Computed values

Ge3OF4 [P213] | r2SCAN+rVV10 | ΔE_f: -1.92 eV/atom
orthorhombic CuMn2Te3 [Imm2, orthorhombic] | DFT-r2SCAN | ΔE_f: -0.38 eV/atom
monoclinic YMoN3 [C2/c, monoclinic] | DFT-r2SCAN | ΔE_f: -1.12 eV/atom
monoclinic indium(III) selenide [Cc, monoclinic] | r2SCAN+rVV10 | ΔE_f: -0.67 eV/atom; vs lab value: In2Se3 (phase not stated): formation enthalpy -82 kcal/mol (298 K)
Bi2Co4O9 [Pbam] | r2SCAN+U | ΔE_f: -1.23 eV/atom
rhombohedral Zr2CN [R-3m, rhombohedral] | DFT-r2SCAN | ΔE_f: -1.53 eV/atom
Cs6BeBi2Te [R-3m] | r2SCAN+rVV10 | ΔE_f: -0.67 eV/atom
Ca3YTe4 [P4/mmm] | DFT-r2SCAN | ΔE_f: -1.81 eV/atom
orthorhombic CdZnAs4 [F222, orthorhombic] | r2SCAN+rVV10 | ΔE_f: -0.14 eV/atom
MgAl2Te4 [Pmm2] | r2SCAN+rVV10 | ΔE_f: -0.63 eV/atom
tetragonal HfPo [P4/nmm, tetragonal] | r2SCAN+D4 | ΔE_f: -0.51 eV/atom
Li3Ti4O8 [R-3m] | DFT-r2SCAN | ΔE_f: -2.93 eV/atom
trigonal Ni15Ge2O19 [P-31m, trigonal] | r2SCAN+U | ΔE_f: -1.27 eV/atom
monoclinic BeGeSe3 [Cc, monoclinic] | DFT-r2SCAN | ΔE_f: -0.49 eV/atom
tetragonal MgRu2B2 [P4/mbm, tetragonal] | DFT-PBEsol | ΔE_f: -0.26 eV/atom
CsNaGa2Sb7As [Pmn21] | r2SCAN+rVV10 | ΔE_f: -0.28 eV/atom
tetragonal Ga2TeS4 [I4/m, tetragonal] | HSE06+D3 | ΔE_f: -0.56 eV/atom
cubic Cu24MgAl7S32 [P-43m, cubic] | DFT-r2SCAN | ΔE_f: -0.62 eV/atom
Tl2Pb2VO5 [P21/m] | r2SCAN+U | ΔE_f: -1.50 eV/atom
tetragonal Cd2TeS [I-42d, tetragonal] | DFT-r2SCAN | ΔE_f: -0.67 eV/atom
AlIrSe3 [R3m] | r2SCAN+rVV10 | ΔE_f: -0.62 eV/atom
triclinic Bi25FeO39 [P1, triclinic] | r2SCAN+U | ΔE_f: -1.38 eV/atom; vs lab value: Bi25FeO39 (I23): formation enthalpy -7701 kJ/mol (298.15 K, solution calorimetry)
SrRh2B3 [I4/mmm] | DFT-PBEsol | ΔE_f: -0.26 eV/atom
CaSc2Se4 [P2/m] | r2SCAN+rVV10 | ΔE_f: -2.07 eV/atom
Ca2AgNi2V2O8(AsO4) [P21/c] | r2SCAN+U | ΔE_f: -2.14 eV/atom
cubic Ta2Os3IrZn2 [Pn-3m, cubic] | DFT-r2SCAN | ΔE_f: -0.34 eV/atom
monoclinic PbHgS2 [C2/m, monoclinic] | DFT-PBEsol | ΔE_f: -0.30 eV/atom
orthorhombic sodium iodate [Pnma, orthorhombic] | DFT-r2SCAN | ΔE_f: -0.96 eV/atom; vs lab value: formation enthalpy -480 kJ/mol, or -0.995 eV/atom (rhombic, 298 K)
Cr3O5 [C2/c] | r2SCAN+U | ΔE_f: -2.25 eV/atom
trigonal NaCa2C6S2 [P3m1, trigonal] | DFT-r2SCAN | ΔE_f: -0.86 eV/atom
rhombohedral beryllium silicon nitride [R3m, rhombohedral] | DFT-r2SCAN | ΔE_f: -1.23 eV/atom
GeSbPSe [R3m] | r2SCAN+rVV10 | ΔE_f: -0.08 eV/atom